C4H14Cl2N2S2Te (P-1): theory against experiment

Volume: measured: 12.28 Å³/atom (183 K, diffraction) | calculated: r2SCAN+rVV10 11.92 Å³/atom